Calculated properties

At the r²SCAN level, hexagonal triberyllium dinitride shows a shear modulus of 189 GPa and a Young's modulus of 443 GPa.
According to HSE06, InNaSe₂ (space group R3̄m) has a theoretical band gap of 1.84 eV.
According to r²SCAN, TeO₃ (tellurium(VI) oxide) (space group R3̄c) has a density of 6.32 g/cm³, an energy above competing phases of -52 meV/atom and a cohesive energy of 3.63 eV/atom. Experimentally, it has a density of 5.07 g/cm³.
According to r²SCAN+rVV10, cyclodecasulfur (elemental sulfur) (space group C2/c) has a volume of 25.4 Å³ per atom. In the lab, S (Fddd) shows a volume of 25.52 Å³/atom (diffraction).
At the r²SCAN level, an AlCoGe(0 1 0) slab (space group Pnma) shows a surface energy of 1.49 J/m².
At the r²SCAN level, Fe5Co4 (space group I4/mmm) shows a volume of 11.5 Å³ per atom.
At the HSE06 level, Ag2HgGeSe3S (space group P1) shows a theoretical band gap of 1.34 eV.
At the r²SCAN+U level, V₂CrCsO₇ (space group P2/c) shows a density of 4.52 g/cm³ and an energy above competing phases of 14 meV/atom.
At the AFQMC on cohesion (with the RPA's size correction) level, MgCN₂ (magnesium carbodiimide) (space group R3̄m) shows a cohesive energy by AFQMC of 5.40 eV per atom and a share of the cohesive energy that comes from correlation of 38 %.
According to r²SCAN, PtK₃H₅ (space group P4/mbm) has a volume of 17.2 Å³ per atom.
According to r²SCAN, In₂CdGeAs₄ (space group I4̄2m) has a density of 5.52 g/cm³, an energy above competing phases of 6 meV/atom and a cohesive energy of 2.92 eV/atom.
According to r²SCAN+rVV10, In2GeTe4 (space group I-4) (remark: the crystal is unstable) has an energy to give off solid Te of -0.59 eV per Te atom.
According to derived from diffusion Monte Carlo on cohesion (with LDA's fixed nodes) and from the RPA on formation and cohesion (on r²SCAN's orbitals), 2H-SiC (space group P63mc) has a shortfall of the RPA's cohesive energy of 0.35 eV per atom.
According to r²SCAN, CaFe₂As₂ (calcium iron arsenide) (space group I4/mmm) has a formation energy of -0.58 eV per atom.
According to r²SCAN, a Ga₂CuSc₃(123̄4) slab (space group P3̄m1) (remark: perhaps lowered by a distortion) has a surface energy of 1.47 J/m².
According to r²SCAN+rVV10, Janus SnSeS (space group P3m1) has a volume of 24.7 Å³ per atom.